## ordered W0.5Mo0.5O2 (P-6m2), under uniaxial strain of -1% in the [1-100] direction
PBE+D3(BJ) results
lowest optical phonon frequency at Γ (imaginary shown as negative): 23.79 cm^-1

## Mg2Cd3SeTe4 (R3m)
DFT (PBE) results
heat of formation: -0.66 eV per atom

## TaWN2 (P-6)
SevenNet-0 (machine-learned potential) results
heat of formation: -0.51 eV per atom

## LiAgCSe3 (Cc)
revPBE results
calculated electronic band gap: 0.97 eV

## MnZnS2 (Cm), +1.5% biaxial strain in the (010) plane
DFT (PBEsol) results
largest single-site spin moment (m_max): 4.018 μ_B
total energy per atom referenced to zero strain: 2.982 meV atom⁻¹
average in-plane stress (σxx + σyy)/2 (tensile > 0): 1.724 GPa

## PdCo3 (Pm-3m), keeping the PdCu3 lattice
DFT (PBEsol) results
density of electronic states g(E) within roughly 0.2 eV on either side of the Fermi level: 1.191 states/eV per atom
average Fermi velocity: 3.072 10⁵ m/s
spin polarization P close to the Fermi level: -74.67 %
largest single-site spin moment (m_max): 1.797 μ_B

## Hg2AsI (R3m), +0.8% biaxial strain parallel to (0001)
DFT (PBEsol) results
volume per atom: 33.8 A^3/atom

## La2Ru3Pt3B4 (P6/mmm), -1% biaxial strain parallel to (10-10)
DFT (PBEsol) results
density of electronic states g(E) within roughly 0.4 eV on either side of the Fermi level: 0.458 states/eV per atom
total energy per atom referenced to zero strain: 2.781 meV atom⁻¹
average in-plane stress (σxx + σyy)/2 (tensile > 0): -3.357 GPa

## Cs2NaCl3 (P-3m1)
GW (G0W0 from PBE) results
calculated smallest valence-to-conduction band gap at the same k-point: 7.371 eV

## Ag3Al5 (P4/mmm)
PET-OMAD-S (machine-learned potential) results
lowest optical phonon frequency at Γ (imaginary shown as negative): 41.73 cm^-1

## TaNbO5 (Cm), -2.25% biaxial strain in the (001) plane
GLLB-SC results
CBM effective mass: 1.03 m_e

## Hg2BiBr (R3m), keeping the Hg2BiCl lattice
DFT (PBE) results
density of electronic states g(E) within roughly 0.2 eV on either side of the Fermi level: 0.183 states/eV per atom

## PrBi2O4I (P4/mmm), at 8 GPa
DFT (PBEsol) results
unit-cell parameter a: 3.899 Å
c-axis lattice parameter: 8.819 Å
ρ_calc: 9.285 g cm⁻³
mean nearest-neighbour distance: 2.393 Å
shortest bond length from Bi to its first coordination sphere: 2.230 Å
largest Bi–ligand distance in the first coordination shell: 2.230 Å
measured: PrBi2O4I (P4/mmm) at ambient pressure: a = 3.969, c = 9.619 Å (diffraction)

## Ti2N2O (Cmc21)
LDA+U results
remark: doubtful: the k-points may have missed a band edge, or a crossing of bands
CBM effective mass: 0.88 m_e

## melilite-type Ba2CdGe2O7, keeping the Ba2ZnGe2O7 lattice
DFT (LDA) results
CBM effective mass: 0.38 m_e

## BaZrTe6 (Amm2), -0.75% biaxial strain in the (001) plane
PBE+D3(BJ) results
largest Zr–ligand distance in the first coordination shell: 3.170 Å
lattice strain Δd/d0 of the (001) planes: 0.374 %

## ReO3-type WO3, under uniaxial strain of -4.5% in the [001] direction
DFT (PBE) results
calculated electronic band gap: 0.56 eV
measured: WO3 (P21/c): band gap = 2.7 eV (n-type)

## InAlZnO4 (R3m), -1% biaxial strain parallel to (0001)
DFT (PBE) results
unit-cell parameter a: 3.262 Å
c-axis lattice parameter: 26.18 Å
ρ_calc: 5.601 g cm⁻³
mean nearest-neighbour distance: 1.965 Å
shortest bond length from Al to its first coordination sphere: 1.883 Å
largest Al–ligand distance in the first coordination shell: 1.907 Å

## Ta3Sn (Pm-3m)
WC results
remark: doubtful
average Fermi velocity: 3.094 10⁵ m/s

## epsilon-Fe3N
SevenNet-l3i5 (machine-learned potential) results
heat of formation: -0.17 eV per atom

## TiNiAl (Amm2)
DFT (PBE) results
density of electronic states g(E) within roughly 0.4 eV on either side of the Fermi level: 0.900 states/eV per atom
spin polarization P close to the Fermi level: 11.60 %
largest single-site spin moment (m_max): 0.725 μ_B

## BiInSe3, ultrathin sheet, uniaxial strain εyy = +2.4%, y in-plane and ⊥ shortest lattice vector
DFT (PBE) results
in-plane transverse strain: -0.806 %

## Al6P2As3Sb (Cm)
PET-OMAD-S (machine-learned potential) results
volume per atom: 22.9 A^3/atom

## GeC2O6 (C2)
DFT (r2SCAN) results
orientationally averaged effective hole mass (harmonic average): 2.012 m_e